ZnCo$_2$Ge$_2$ (space group P$\bar{3}$m1)
functional: HISS
calculated energy gap: 0.00 eV

CoY$_6$O$_{12}$ (space group R$\bar{3}$)
functional: optB88-vdW
calculated energy gap: 0.00 eV

2H-MoTe2 (space group P63/mmc), -1% uniaxial strain along [11-20]
functional: PBEsol+DMFT
calculated energy gap: 0.78 eV
expt.: unstrained MoTe2 (2H, P63/mmc): band gap 1.0 eV

PbSn$_2$GeSe$_2$Te$_2$ (space group Pm), +1.6% biaxial strain in the (001) plane, other dimensions held
functional: HISS
calculated energy gap: 0.81 eV

Cd$_2$SrRb$_2$S$_4$ (space group C2/m), +2% biaxial strain in the (001) plane
functional: HSE
calculated energy gap: 2.65 eV

PtSnZrS$_6$ (space group P3m1), +0.75% shear strain between [1-100] and [0001]
functional: rVV10
calculated energy gap: 0.51 eV

Ca4MgS5 (space group Immm)
functional: PBEsol+D3
calculated energy gap: 2.37 eV

MoNbSi (space group P$\bar{6}$2m)
functional: BEEF-vdW
calculated energy gap: 0.00 eV

wurtzite magnesium selenide, -3% biaxial strain in the (10-10) plane
functional: HSE
calculated energy gap: 3.60 eV
expt.: unstrained MgSe (zincblende, F-43m): band gap 4.0 eV

LuNi2Si2 (space group I4/mmm), -2% uniaxial strain along [100]
functional: GGA-PBEsol
calculated energy gap: 0.00 eV

Al$_2$O$_3$ (alumina) (space group R$\bar{3}$)
functional: HSE
calculated energy gap: 7.94 eV
expt.: Al2O3 (R-3c): band gap 9.0 eV

AlB2-type TaB2 (space group P6/mmm), -2% uniaxial strain along [11-20]
functional: HSE
calculated energy gap: 0.00 eV
expt.: unstrained TaB2 (P6/mmm): band gap 0 eV (metallic, no gap)

WNb$_2$TiN$_4$ (space group Pmm2)
functional: HISS
calculated energy gap: 0.00 eV

GaAlN2 (space group I-42d), -2.25% biaxial strain in the (001) plane
functional: r²SCAN
calculated energy gap: 3.57 eV

AuKSeS (space group Pmc2$_1$)
functional: GGA-PBEsol
calculated energy gap: 0.88 eV

monoclinic In2GaAlAs3P (space group #8), (001) biaxial strain, ε = +2%
functional: GGA-PBEsol
calculated energy gap: 0.32 eV

Zn4GaGe (space group Pmmm)
functional: HSE
calculated energy gap: 0.00 eV

Co$_3$FeCr$_2$Ta$_6$ (space group Immm)
functional: HSE
calculated energy gap: 0.00 eV

Ga$_3$Sr$_3$Ge$_2$SbO$_{14}$ (space group P321)
functional: HSE
calculated energy gap: 5.05 eV

AuNi$_7$ (space group Fm$\bar{3}$m)
functional: OFR2
calculated energy gap: 0.00 eV

RhIrCr$_2$ (space group P4/mmm)
functional: HSE
calculated energy gap: 0.00 eV

MgYAlGe2 (space group P3m1)
functional: r²SCAN+SOC
calculated energy gap: 0.00 eV

MoNbTa$_4$C$_3$ (space group P3m1)
functional: HSE
calculated energy gap: 0.00 eV

Al$_2$AsSb (space group P$\bar{4}$m2), -1.2% biaxial strain in the (001) plane
functional: vdW-DF-cx
calculated energy gap: 0.69 eV